Computed values

## GeSi5 [C222], +3% (001) biaxial strain, out-of-plane dimension fixed
HSE06 results
calculated energy band gap: 0.91 eV

## ordered Zn0.6Hg0.4Se0.2Te0.8 [R3m]
SevenNet-0 (machine-learned potential) results
lowest q = 0 optical phonon frequency ν_opt (minus sign if imaginary): 18.74 cm^-1

## Ca5MgTe5S [Cm]
HSE06 results
length of lattice vector a: 7.650 Å
lattice constant b: 13.13 Å
lattice parameter c: 7.633 Å
mass density: 4.129 g/cc
average nearest-neighbour interatomic distance: 2.946 Å
interaxial angle β in the conventional cell: 110.2 deg

## C18H16N2O4 [P-1], ε_biax = -2% in the (100) plane
HSE06+D3 results
calculated direct band gap: 3.640 eV
hole eff. mass (directional harmonic avg.): 3.745 m_e

## Au2Cu3NiBi2 [Amm2]
PBEsol results
formation energy per atom: 0.11 eV atom⁻¹

## MgCu2SiS2Se2 [C2]
MS0 results
hole eff. mass (directional harmonic avg.): 0.628 m_e

## Se [R-3m], at 2 GPa
HSE06+D3(BJ) results
volume: 22.6 Å³ per atom
measured: Se (P21/c) at ambient pressure: volume 29.81 Å³/atom (299 K, diffraction)

## Ta4CoCu3Al4 [Amm2], pressure: 20 GPa
MACE-MPA-0 (machine-learned potential) results
volume: 13.2 Å³ per atom

## Pd3Co3Pt2Ni2 [P4mm]
EAM (force field) results
compression modulus: 195 GPa

## Mg3TaAu4 [P4/mmm]
r2SCAN results
C33: 136.5 GPa
C44: 74.25 GPa
Poisson's ratio (Voigt–Reuss–Hill average): 0.320
polycrystalline longitudinal sound velocity: 3.749 km/s
shear sound speed (polycrystalline): 1.928 km/s
Θ_D (elastic): 248.3 K

## Na4Y2ScInS8 [C2/m]
Hartree-Fock results
calculated energy band gap: 8.68 eV

## Zn2PtO4 [Cmmm]
MACE-MPA-0 (machine-learned potential) results
remark: without LO-TO splitting
highest Γ-point phonon frequency: 554 cm^-1

## La4BiAs2Te [P-1]
PBEsol results
volume: 31.2 Å³ per atom

## Co2Sn3 [P-4c2], ε_biax = +1% in the (001) plane
PBEsol results
remark: doubtful
near-E_F spin polarization: -12.04 %
largest on-site spin moment: 0.553 μB
strain energy per atom: 2.154 meV/atom

## NbRh2Co [Ama2]
HSE06 results
remark: without LO-TO splitting
highest Γ-point phonon frequency: 271 cm^-1

## La3Ru2Ge3 [C2/m]
PET-OMat-S (machine-learned potential) results
formation energy per atom: -0.60 eV atom⁻¹

## SrCd2Bi2 [P-3m1]
WC results
remark: doubtful: it includes the strain energy of another functional's geometry
formation energy per atom: -0.38 eV atom⁻¹

## TaNiSi [Pnma]
PBEsol results
volume: 13.2 Å³ per atom

## LiTmNiSn [F-43m]
PBEsol results
DOS within ~0.2 eV of E_F: 2.401 states/eV per atom
average v_F: 0.670 10⁵ m/s
near-E_F spin polarization: -86.03 %
largest on-site spin moment: 1.464 μB

## Zn7Al [Fm-3m]
SG4 results
Poisson's ratio (Voigt–Reuss–Hill average): 0.339
polycrystalline longitudinal sound velocity: 4.321 km/s
shear sound speed (polycrystalline): 2.134 km/s
Θ_D (elastic): 292.4 K

## Pb4CdS5 [R-3m]
HSE06 results
length of lattice vector a: 4.143 Å
lattice parameter c: 50.79 Å
mass density: 7.268 g/cc
average nearest-neighbour interatomic distance: 2.913 Å

## ordered GaI0.5Br0.5 [C2/m]
vdW-DF-C09 results
calculated direct band gap: 0.495 eV

## C6H18B3Cl6N3Ge3 [R3c]
LDA results
remark: doubtful
effective mass of electrons: 1.52 m_e

## Mo4TiSe8Te2 [P3m1]
r2SCAN+rVV10 results
DOS within ~0.4 eV of E_F: 0.466 states/eV per atom

## TiSn2Te6 [R-3], R-3 site ordering, fraction of unlike pairs = 67%
r2SCAN+D3(BJ) results
volume: 30.4 Å³ per atom

## Cu2ZnTiS2Se2 [Fmm2]
r2SCAN results
effective mass of electrons: 1.17 m_e

## KCdCrBr6 [P312], +1% biaxial strain in the (0001) plane, other dimensions held
SevenNet-l3i5 (machine-learned potential) results
strain energy per atom: 0.924 meV/atom
avg. in-plane stress (+ = tension): 0.421 GPa

## Cs4CuAgAs2 [C2/m]
HSE06 results
calculated energy band gap: 1.70 eV

## ZrCo2Si2 [I4/mmm]
HSE06 results
DOS within ~0.4 eV of E_F: 0.297 states/eV per atom

## IrCo2 [P-3m1]
LDA results
remark: doubtful: it includes the strain energy of another functional's geometry
formation energy per atom: 0.09 eV atom⁻¹

## Fe3Co6Ni2Pd4 [P1]
HSEsol results
calculated energy band gap: 0.00 eV

## MgFeCl6 [R-3], spins antiparallel between neighbouring (0001) planes
PBEsol results
total magnetic moment per atom: 0.00 Bohr magnetons per atom